Within r²SCAN, Ho2Ni2In (space group P4/mbm) is found to have a shear modulus of elasticity of 41 GPa and a Young's modulus of 107 GPa.
Within r²SCAN, Mn2Fe3Al3(10-2) (space group Cm) is found to have a surface energy of 1.9 J/m^2.
Within r²SCAN, Ca3Ga2O6 (space group Pmc21) is found to have a formation energy of -2.7 eV/atom.
Sr3Al2O6 (space group I4/mmm) was studied in HSE, where its calculated bandgap equals 3.7 eV. When Sr3Al2O6 (Pa-3) is measured, the band gap is 6.3 eV.
Within r²SCAN+rVV10, the (0001) surface of Sb3Se2 (space group R-3m) is found to have a surface energy of 0.3 J/m^2.
Within the study of a defect (r²SCAN, against HSE06's band edges), Ag in an interstitial position in Ga3AlO6 (space group P-1) is found to have a defect formation energy E_f (EF at midgap, most favorable chemical potentials) of 4.21 eV and an interstitial E_f at EF = Eg/2 (elemental chemical potential) of 4.21 eV.
WNi6Zn (space group P4/mmm) was studied in r²SCAN, where its crystal density equals 11.08 g/cm³, its signed distance to the hull of all other phases (positive above) equals -20 meV/atom, its cohesive energy per atom equals 4.80 eV/atom and its total density of states (TDOS) at EF equals 0.14 per eV per atom.
Within r²SCAN+rVV10, the (105) surface of Tm2PbTe (space group I41/amd) is found to have an electron work function of 3.9 eV.
Within r²SCAN, La3Ni6Si2(110) (space group Im-3m) (remark: on the LaNiSi side of (110), N next to La, H to La and Si) is found to have a NH3 dissociated-state energy with the fragments next to each other (r2SCAN meta-GGA) of -2.03 eV.
alpha-BaAlF5 was studied in r²SCAN, where its compression modulus equals 46 GPa.
Within r²SCAN, TbCoSi (space group Pnma) is found to have an atomic volume of 17 Å3/atom.
Within GGA-PBEsol, ThFe2SiC (space group Cmcm) is found to have a crystal density of 9.32 g/cm³, a signed distance to the hull of all other phases (positive above) of -18 meV/atom and a total density of states (TDOS) at EF of 0.58 per eV per atom.
Within r²SCAN, the (111) surface of HfNb2Re (space group Fm-3m) is found to have a surface energy of 2.5 J/m^2.
Within r²SCAN, CdIn2Se2S2 (space group F-43m) is found to have a shear modulus of elasticity of 21 GPa and a Young's modulus of 57 GPa.
HoVO3 (space group Pnma) was studied in r²SCAN+U+rVV10, where its compression modulus equals 212 GPa.
Within r²SCAN, the (11-20) surface of CdAlAsS (space group R3m) is found to have a surface energy of 0.6 J/m^2.
Hf2ZnN (space group Cmcm) was studied in r²SCAN, where its crystal density equals 12.11 g/cm³, its signed distance to the hull of all other phases (positive above) equals 41 meV/atom, its cohesive energy per atom equals 5.84 eV/atom and its total density of states (TDOS) at EF equals 0.39 per eV per atom.
B2 YZn (space group Pm-3m) was studied in r²SCAN, where its formation energy equals -0.4 eV/atom. Experimentally, it has a formation enthalpy of -89.7 kJ/mol (give or take 0.023, extrapolated from higher temperatures, at 298 K, from the vapour pressure of zinc).
Co10Ge3O16 (space group R-3m) was studied in r²SCAN, where its atomic volume equals 10 Å3/atom. Experimentally, Co10Ge3O16 (R-3m) has a volume of 10.18 Å³/atom (295 K, diffraction).
Within r²SCAN+rVV10, averaged at 300 K, LiNbF6 (space group R-3) is found to have a ⟨mh*⟩ of 15.83 m_e.
CeHfO4(021) (space group C2/c) (on: cation) was studied in r²SCAN, where its adsorption energy of NH3 at a cation site equals -1.19 eV.
Zr26FeP27 (space group Fm-3m) was studied in r²SCAN, where its maximum magnetic moment on an individual atom equals 3.23 Bohr magnetons, its magnetisation μ0M equals 0.04 T, its modulus of the electron spin polarization P(EF) equals 6 % and its FM stabilisation energy against the most favourable competing order equals 7 meV per magnetic atom.
Within r²SCAN's bands with HSE06's correction to the gap (with spin-orbit coupling), AgCd2AlTe4 (space group I-42m) (temperature: 300, carriers: electrons, doping: 19) is found to have a calculated band gap including spin-orbit coupling of 1.57 eV.
Within r²SCAN, CaMg2Sc2O6 (space group Cmcm) is found to have a compression modulus of 159 GPa.
Within r²SCAN+rVV10, ZnAl4As4Se (space group R3m) is found to have an atomic volume of 23 Å3/atom.
Within r²SCAN+rVV10, Ag2HgSnTe3S(001) (space group P1) (remark: may be polar) is found to have a surface energy of 0.4 J/m^2.
F in an interstitial position in Ca2Bi2O5 (space group P-1) was studied in r²SCAN, against HSE06's band edges, where its donor ionization energy equals 2.58 eV, its depth of the defect's deepest level from the nearer band edge equals 1.17 eV and its acceptor ionization energy equals 1.17 eV.
Within r²SCAN+rVV10, SrCoOSe (space group P63mc) is found to have a calculated bandgap of 1.3 eV.
ThWB4 (space group Cmmm) was studied in r²SCAN+rVV10, where its formation energy equals -0.6 eV/atom.
Within HSE, TlY3O6 (space group R-3) is found to have a HSE06 Fermi surface complexity factor for electrons of 1, a HSE06 electron effective mass along the lightest direction of 0.49 m_e, a largest principal electron effective mass (HSE06) of 0.75 m_e, a HSE06 minimum direct CB1–CB2 splitting near the CBM of 1.38 eV, an assured Nv*K* for electrons (HSE06) of 1 and an assured DOS mass md* for electrons from HSE06 of 0.55 m_e.
RbAsF6(11-20) (space group R-3) was studied in r²SCAN+rVV10, where its electron affinity Eea calculated with a semilocal XC functional equals 3.38 eV and its ionisation potential from a semi-local functional equals 10.07 eV.
Be15Sn16BP32 (space group P-4) was studied in r²SCAN, where its formation energy equals -0.3 eV/atom.